{"compound": "SnPb2STe2", "space_group": "P-3m1", "method": "PBEsol", "remark": "doubtful: the gap is so narrow that the bands may be inverted", "average electron effective mass [m0]": 0.12}
{"compound": "L10 NiFe", "space_group": "P4/mmm", "system": "+2.25% shear strain between [100] and [001]", "expt.": "unstrained NiFe (alloy, Fm-3m): saturation moment per atom = 1.64 μB (magnetic induction)", "method": "OFR2", "net magnetization [μ_B/atom]": 1.63}
{"compound": "trigonal lead borophosphate", "space_group": "P3_121", "system": "+2.4% biaxial strain in the (10-10) plane", "method": "LDA", "computed lowest direct band-gap energy E_dir [eV]": 4.156}
{"compound": "triclinic C30H12O4", "space_group": "P-1", "method": "LDA", "remark": "doubtful", "average electron effective mass [m0]": 3.01}
{"compound": "CaFe4Sb12 skutterudite", "method": "PBEsol", "remark": "doubtful: the average over energy may be far from the value at the Fermi level itself, and can even change the other way", "density of states within about 0.4 eV of the Fermi energy [states/eV per atom]": 0.718}
{"compound": "monoclinic lutetium dicarbide", "space_group": "C2/c", "expt.": "LuC2 (I4/mmm): band gap = 0 eV (a metal, no gap)", "method": "HSE06", "computed band gap [eV]": 0.00}
{"compound": "monoclinic ScInCS", "space_group": "P2/m", "system": "+1.5% uniaxial strain along [001], other dimensions held", "method": "OFR2", "density of states within about 0.2 eV of the Fermi energy [states/eV per atom]": 0.150}
{"compound": "monoclinic benzene chromium tricarbonyl", "space_group": "P2_1/m", "system": "at 2 GPa", "method": "r2SCAN+rVV10", "computed band gap [eV]": 3.25}